According to RPA@r2SCAN, hexagonal Ta4InC2As in No. 187 has a formation energy of -0.57 eV/atom. At the DFT-LDA level, CuSbTe2 in Cmmm (remark: doubtful: it includes the strain energy of another functional's geometry) shows a formation energy of 0.08 eV/atom. Experimentally, V2AlC (P63/mmc) has a formation enthalpy of -188.3 kJ/mol (298 K, from measured equilibrium temperature). At the PET-OMat-S (machine-learned potential) level, V2AlC MAX phase in No. 194 shows a formation energy of -0.55 eV/atom. According to DFT (PBEsol), monoclinic CoNi4Si10 in No. 12 has a formation energy of -0.50 eV/atom. According to PET-OMat-S (machine-learned potential), TaFe6In in P4/mmm has a formation energy of 0.09 eV/atom. At the LAK level, cubic Au2Sn3Pb in No. 224 (remark: doubtful: it includes the strain energy of another functional's geometry) shows a formation energy of 0.11 eV/atom. According to PET-OMat-S+D3(BJ) (machine-learned potential), Cd5HgS5Se in Cm has a formation energy of -0.58 eV/atom. According to DFT (PBEsol), rhombohedral MoZrNbN2 in No. 160 has a formation energy of -1.14 eV/atom. At the RPA@r2SCAN level, monoclinic Ca2SOCl2 in No. 5 shows a formation energy of -2.32 eV/atom. According to DFT (PBEsol), tetragonal Fr2NaLiTe2 in No. 115 has a formation energy of -0.98 eV/atom. According to r2SCAN+D3(BJ), BaSbS2F in P21/c has a formation energy of -2.04 eV/atom. At the HSE06 hybrid DFT level, BaSb7O9 in P4/mmm shows a formation energy of -0.89 eV/atom.